Computed values

When ordered Sc₃Te₀.₅Se₁.₅ [P2₁/m] is calculated with r²SCAN, the cell volume per atom is 22 Å³ per atom.
When ZnSnBiAs [Cc] is calculated with r2SCAN+rVV10, the cell volume per atom is 29 Å³ per atom.
We ran r2SCAN+rVV10 on ordered CdTe₀.₅S₀.₅ [R3m] and found that its cell volume per atom is 30 Å³ per atom.
When Zr₄AlN₂ [P6₃/mmc] is calculated with r²SCAN, the cell volume per atom is 16 Å³ per atom.
When BeSiAsP [I2₁2₁2₁] is calculated with HSE, the cell volume per atom is 18 Å³ per atom.
When RhZr₄N₃ [P6₃/mmc] is calculated with r²SCAN, the cell volume per atom is 14 Å³ per atom.
We ran r²SCAN on SrSn₂P₂ [R3̄m] and found that its cell volume per atom is 26 Å³ per atom.
Experimentally, HoTl (Pm-3m) has a volume of 26.05 Å³/atom (diffraction). When HoTl [Pm3̄m] is calculated with r²SCAN, the cell volume per atom is 26 Å³ per atom.
When CuAlSnS₄ [P4₁22] is calculated with r²SCAN, the cell volume per atom is 19 Å³ per atom.
We ran r2SCAN+rVV10 on AuGeTe [Pca21] and found that its cell volume per atom is 23 Å³ per atom.
We ran r2SCAN+rVV10 on IrS₄ [P2₁/c] and found that its cell volume per atom is 19 Å³ per atom.
When Y₁₆Bi₁₅CuO₄₈ [P1] is calculated with r²SCAN, the cell volume per atom is 16 Å³ per atom.